{"formula": "Zn₃CdSeTe₃", "sg": "R3m, No. 160", "case": "Ga(Cd) center, site fraction 1/4", "xc": "PBEsol", "substitution energy [eV]": 0.94}
{"formula": "RhMgSb (110) surface", "sg": "F-43m, No. 216", "case": "13.1 Å thick film", "xc": "r2SCAN+SOC", "density of states within about 0.2 eV of the Fermi level [states/eV per atom]": 0.567}
{"formula": "Al₃In₂P₄Sb", "sg": "Cm, No. 8", "xc": "PET-OMat-S (machine-learned potential)", "bulk modulus [GPa]": 64}
{"formula": "GaNi₂Si", "sg": "P4/mmm, No. 123", "xc": "PBEsol", "remark": "without LO-TO splitting", "highest zone-center phonon [cm-1]": 340}
{"formula": "CuAuYMg", "sg": "F-43m, No. 216", "case": "Ag(Au) center, site fraction 1/8", "xc": "SevenNet-l3i5 (machine-learned potential)", "substitution energy [eV]": 1.05}
{"formula": "W2N3", "sg": "P63/mmc", "xc": "r2SCAN+D3(BJ)", "lattice constant a [Å]": 2.888, "lattice constant c [Å]": 15.43, "experiment": "a = 2.89, c = 15.286 Å"}
{"formula": "spinel zinc gallate", "sg": "Fd-3m, No. 227", "case": "Au(Ga) center, Au doping level: 25%", "xc": "PBEsol", "calculated widest gap near the Fermi level [eV]": 1.008, "calculated gap between filled and empty levels [eV]": 0.000}
{"formula": "RhAgF₄", "sg": "P2₁/c, No. 14", "case": "Co(Rh) center, site fraction 1/4", "xc": "HSE06", "remark": "doubtful", "calculated widest gap near the Fermi level [eV]": 1.787}
{"formula": "ZnBeMgTe₃ (11-20) surface", "sg": "P3m1, No. 156", "case": "8.5 Å thick film", "xc": "HSE06", "calculated smallest direct gap [eV]": 3.158}
{"formula": "TaRhP", "sg": "Pnma", "case": "(010) surface, 5.6 Å film", "xc": "rev-vdW-DF2", "density of states within about 0.2 eV of the Fermi level [states/eV per atom]": 0.706}
{"formula": "AuIn₃Sr₄N₄", "sg": "I4mm, No. 107", "xc": "r2SCAN", "volume [Å³/atom]": 20.1}
{"formula": "InRuO₄", "sg": "P2/c, No. 13", "xc": "HSE06", "remark": "not the ground state", "largest spin moment on one atom [μB]": 1.717}
{"formula": "PdPt₄Fe₅", "sg": "P2/m, No. 10", "xc": "EAM (force field)", "shear modulus (Hill average) [GPa]": 58.36, "Young's modulus (Hill average) [GPa]": 160.0, "Poisson's ratio (Hill average)": 0.371, "longitudinal speed of sound in a polycrystal [km/s]": 4.351, "transverse speed of sound in a polycrystal [km/s]": 1.972, "elastic Debye temperature [K]": 282.2}
{"formula": "ReWS₄", "sg": "Pmmn, No. 59", "case": "two-dimensional crystal, 3L", "xc": "HSEsol", "work function [eV]": 4.37}
{"formula": "Zn₂Zr₃O", "sg": "P4₁32, No. 213", "xc": "MACE-MPA-0 (machine-learned potential)", "volume [Å³/atom]": 16.6}
{"formula": "Ba2MgAu3Zn4", "sg": "P-4m2", "case": "Mn substituting for Mg, 1 in 4", "xc": "optB88-vdW", "remark": "doubtful: it includes the strain energy of another functional's geometry", "substitution energy [eV]": 1.33}
{"formula": "RhRuZr₄ (110) surface", "sg": "P4/mmm, No. 123", "case": "4.6 Å thick film", "xc": "HSE06", "density of states within about 0.2 eV of the Fermi level [states/eV per atom]": 0.828}
{"formula": "ZnHg₂CdTe₄", "sg": "P1, No. 1", "case": "V(Cd)× center, 32-atom supercell, referenced to the pure elements", "xc": "r2SCAN", "formation energy [eV]": 2.39}
{"formula": "At2Br", "sg": "C2", "case": "sheet, 4 layers", "xc": "HSE06+D3(BJ)", "calculated band gap [eV]": 1.59}
{"formula": "diindium pentatelluride(II)", "sg": "C2/c, No. 15", "case": "two-dimensional crystal, 2L", "xc": "rVV10", "mean distance to the nearest neighbour [Å]": 2.868, "height between the outermost atoms [Å]": 11.08, "mean spacing of the layers [Å]": 6.838}
{"formula": "KYIn2I6", "sg": "R3", "xc": "PBEsol", "calculated widest gap near the Fermi level [eV]": 2.180, "calculated gap between filled and empty levels [eV]": 2.180}
{"formula": "TlRuF₆ (11-20) surface", "sg": "R-3m, No. 166", "case": "11.6 Å thick film", "xc": "PBEsol", "surface energy [J/m2]": 0.06}
{"formula": "Ga₂Ni₃Ba", "sg": "P-1, No. 2", "xc": "HSE06", "remark": "doubtful: it includes the strain energy of another functional's geometry", "formation energy [eV/atom]": -0.29}
{"formula": "ReW₂S₅Se", "sg": "Cm, No. 8", "xc": "r2SCAN+D3(BJ)", "density of states within about 0.2 eV of the Fermi level [states/eV per atom]": 0.387}
{"formula": "AlPt₃Y₂Ge₄", "sg": "P-4m2, No. 115", "xc": "AM05", "density of states within about 0.4 eV of the Fermi level [states/eV per atom]": 0.285}
{"formula": "Zn₄Pt₄Sr₃", "sg": "Immm, No. 71", "case": "Zn(Pt)× center (3-fold site), 33-atom supercell, referenced to the pure elements", "xc": "PBEsol", "formation energy [eV]": 0.79}
{"formula": "NiPt₃Co₂ (0001) surface", "sg": "P-3m1, No. 164", "case": "12.9 Å thick film", "xc": "r2SCAN", "mean distance to the nearest neighbour [Å]": 2.569, "distance between the film's outermost nuclei [Å]": 10.72, "shortest distance between two atoms [Å]": 2.522}
{"formula": "ordered Ta₀.₁₂₅Nb₀.₈₇₅ (100) surface", "sg": "I4/mmm, No. 139", "case": "6.9 Å thick film", "xc": "HSE06", "work function [eV]": 4.78}
{"formula": "MgCd4ZnS6", "sg": "Pm", "case": "neutral Cd vacancy (site 2 of 4), 24-atom cell", "xc": "PBEsol", "remark": "doubtful", "net spin moment of the cell [μB]": 0.297, "largest spin moment on one atom [μB]": 0.073}
{"formula": "CdHgTe2", "sg": "Pnma", "case": "(001) surface, 12.0 Å film", "xc": "TASK", "electron affinity [eV]": 3.22}
{"formula": "stishovite (SiO2)", "sg": "P42/mnm", "case": "(001) surface, 9.4 Å film", "xc": "non-SCC DFTB (tight binding)", "surface energy [J/m2]": 2.36, "experiment": "SiO2 (phase not stated): mean surface energy = 0.287 J/m² (surface free energy in vacuo)"}
{"formula": "ScZnIn", "sg": "P-62m", "xc": "SevenNet-l3i5 (machine-learned potential)", "volume [Å³/atom]": 20.1}